## AlB3P4 (Cm), biaxially strained by +1.6% in the (010) plane
PBEsol on HSE06 bands + spin-orbit coupling results
spherically averaged electron mobility μn (300 K): 483.6 cm² V⁻¹ s⁻¹
electron mobility (strain-plane average, 300 K): 534.4 cm² V⁻¹ s⁻¹
μn (300 K, normal to strain plane): 382.0 cm² V⁻¹ s⁻¹

## YRbTe2 (R3m)
PBEsol on HSE06 bands + spin-orbit coupling results
spherically averaged electron mobility μn (300 K): 24.78 cm² V⁻¹ s⁻¹
mobility of electrons within the basal plane at T = 300 K: 30.45 cm² V⁻¹ s⁻¹
μe,∥c (300 K): 13.44 cm² V⁻¹ s⁻¹
Tr(μh)/3 at T = 300 K: 35.83 cm² V⁻¹ s⁻¹
basal-plane hole mobility at 300 K: 53.44 cm² V⁻¹ s⁻¹
hole mobility along the c axis at 300 K: 0.615 cm² V⁻¹ s⁻¹

## GeSi3 (P-6m2)
PBEsol on HSE06 bands + spin-orbit coupling results
spherically averaged electron mobility μn (300 K): 435.4 cm² V⁻¹ s⁻¹
mobility of electrons within the basal plane at T = 300 K: 608.2 cm² V⁻¹ s⁻¹
μe,∥c (300 K): 89.87 cm² V⁻¹ s⁻¹
electron mobility (strain-plane average, 300 K): 608.2 cm² V⁻¹ s⁻¹
μn (300 K, normal to strain plane): 89.87 cm² V⁻¹ s⁻¹
hole mobility along the c axis at 300 K: 1475 cm² V⁻¹ s⁻¹

## Ca2MgS3 (P-3m1)
PBEsol on HSE06 bands + spin-orbit coupling results
spherically averaged electron mobility μn (300 K): 70.51 cm² V⁻¹ s⁻¹
mobility of electrons within the basal plane at T = 300 K: 72.09 cm² V⁻¹ s⁻¹
μe,∥c (300 K): 67.34 cm² V⁻¹ s⁻¹

## AlGa2PAs2 (P3m1), P = 2 GPa
PBEsol on HSE06 bands + spin-orbit coupling results
spherically averaged electron mobility μn (300 K): 295.8 cm² V⁻¹ s⁻¹
mobility of electrons within the basal plane at T = 300 K: 306.5 cm² V⁻¹ s⁻¹
μe,∥c (300 K): 274.3 cm² V⁻¹ s⁻¹
Tr(μh)/3 at T = 300 K: 548.8 cm² V⁻¹ s⁻¹
basal-plane hole mobility at 300 K: 750.4 cm² V⁻¹ s⁻¹
hole mobility along the c axis at 300 K: 145.8 cm² V⁻¹ s⁻¹

## CsSrAs (P4/nmm)
PBEsol on HSE06 bands + spin-orbit coupling results
spherically averaged electron mobility μn (300 K): 121.0 cm² V⁻¹ s⁻¹
mobility of electrons within the basal plane at T = 300 K: 121.3 cm² V⁻¹ s⁻¹
μe,∥c (300 K): 120.2 cm² V⁻¹ s⁻¹

## cubic CdTe, sheared by +0.75% between the [110] and [001] axes
PBEsol on HSE06 bands + spin-orbit coupling results
spherically averaged electron mobility μn (300 K): 1215 cm² V⁻¹ s⁻¹
Tr(μh)/3 at T = 300 K: 92.07 cm² V⁻¹ s⁻¹
measured: unstrained CdTe (F-43m): electron mobility 1050 cm²/(V s) (300 K, low field), hole mobility 100 cm²/(V s) (295 K)

## cubic AlN (F-43m), sheared by +1.12% between the [110] and [001] axes
PBEsol on HSE06 bands + spin-orbit coupling results
spherically averaged electron mobility μn (300 K): 629.8 cm² V⁻¹ s⁻¹
Tr(μh)/3 at T = 300 K: 35.37 cm² V⁻¹ s⁻¹
measured: unstrained AlN (P63mc): electron mobility 426 cm²/(V s); unstrained AlN (wurtzite, P63mc): hole mobility 14 cm²/(V s) (highest value)

## GaS (R3m)
PBEsol on HSE06 bands + spin-orbit coupling results
spherically averaged electron mobility μn (300 K): 92.53 cm² V⁻¹ s⁻¹
mobility of electrons within the basal plane at T = 300 K: 96.94 cm² V⁻¹ s⁻¹
μe,∥c (300 K): 83.71 cm² V⁻¹ s⁻¹
electron mobility (strain-plane average, 300 K): 96.94 cm² V⁻¹ s⁻¹
μn (300 K, normal to strain plane): 83.71 cm² V⁻¹ s⁻¹
Tr(μh)/3 at T = 300 K: 66.93 cm² V⁻¹ s⁻¹
measured: GaS (P63/mmc): electron mobility 25 cm²/(V s) (single crystal, 298 K, Hall mobility, n-type, under illumination, photo-Hall effect), electron mobility 12 cm²/(V s) (Hall mobility), hole mobility 80 cm²/(V s)

## AuZrBeLi (F-43m)
PBEsol on HSE06 bands + spin-orbit coupling results
spherically averaged electron mobility μn (300 K): 74.85 cm² V⁻¹ s⁻¹
Tr(μh)/3 at T = 300 K: 31.73 cm² V⁻¹ s⁻¹

## Zn2ZrO4 (C2/m)
PBEsol on HSE06 bands + spin-orbit coupling results
spherically averaged electron mobility μn (300 K): 130.2 cm² V⁻¹ s⁻¹

## Si5Ge (I-4m2)
PBEsol on HSE06 bands + spin-orbit coupling results
remark: doubtful
spherically averaged electron mobility μn (300 K): 1397 cm² V⁻¹ s⁻¹
mobility of electrons within the basal plane at T = 300 K: 1446 cm² V⁻¹ s⁻¹
μe,∥c (300 K): 1301 cm² V⁻¹ s⁻¹
Tr(μh)/3 at T = 300 K: 962.1 cm² V⁻¹ s⁻¹
hole mobility along the c axis at 300 K: 946.4 cm² V⁻¹ s⁻¹